Crystal, Space group, Functional, V/N [Å3/atom], measured
NaFeF6, No. 102, r2SCAN+U, 14.4, -
Ba2Ge2VO7Cl, No. 100, r2SCAN+U, 16.3, -
Sc4Rh7Al6, No. 229, r2SCAN, 15.9, -
Gd2ReRu3, No. 194, r2SCAN, 18.0, -
CdZnS2, Pmc21, r2SCAN+rVV10, 22.0, -
GaWCl6, No. 6, r2SCAN+D4, 26.7, -
BaBiTeS2, Pm, r2SCAN+rVV10, 31.0, -
Ni2ZrS4, No. 88, r2SCAN, 16.4, -
FeCr(BO3)2, No. 148, r2SCAN+rVV10, 8.7, -
YNi3As2, C2/m, r2SCAN, 14.7, -
Nb5AuBeGa, No. 69, r2SCAN, 16.5, -
Ti4Nb3Sn, Im-3m, PBE, 17.8, -
Zn2Ni3F15, No. 1, r2SCAN+U, 11.1, -
EuYbPCl, No. 160, r2SCAN, 25.2, -
Lu2CuPS2, No. 160, r2SCAN, 20.0, -
S2O7I3Cl3, No. 1, r2SCAN+D4, 23.6, -
Ta3WC3, No. 160, r2SCAN+rVV10, 11.9, -
HfClF3, No. 62, r2SCAN, 13.3, -
RbLaSe2, No. 166, PBE, 34.7, "volume = 33.60 Å³/atom (153 K, diffraction)"
PbGa2O4, Ama2, PBE, 15.9, volume = 15.07 Å³/atom (diffraction)
Th3P4-type La3Se4, -, PBE, 26.9, volume = 26.56 Å³/atom (diffraction)
LiCuCrF6, No. 5, r2SCAN+U, 10.5, -
Mg2TaNi3, No. 164, r2SCAN, 13.8, -
SnS2O7, No. 4, PBE, 19.5, -
Sr5Lu8O17, No. 12, r2SCANh, 14.2, -
Fe4NiP, No. 12, r2SCAN, 11.2, -
Li2La2Sb3As, I4mm, PBE, 25.6, -
SrCaPt, No. 62, r2SCAN, 28.4, -
Li3RuRh, No. 160, r2SCAN, 14.0, -
MgCr2O2Cl4, No. 14, r2SCAN+rVV10, 18.3, -
K2MoCl6, No. 139, r2SCAN+U+rVV10, 25.9, K2MoCl6 (Fm-3m): volume = 26.55 Å³/atom (diffraction)
HfPdSb, F-43m, PBE, 21.8, -